[PBE0@PBE] KZnLaH6 (space group P3m1, #156), +4.5% shear strain between [0001] and [1-100]: calculated smallest valence-to-conduction band gap at the same k-point = 3.781 eV
[LDA] cubic silver(I) oxide (remark: without LO-TO splitting): highest phonon wavenumber at q = 0 (without LO–TO splitting) = 600 cm^-1 [lab value: highest zone-centre phonon 540 cm⁻¹ (powder, 300 K, far-infrared absorption)]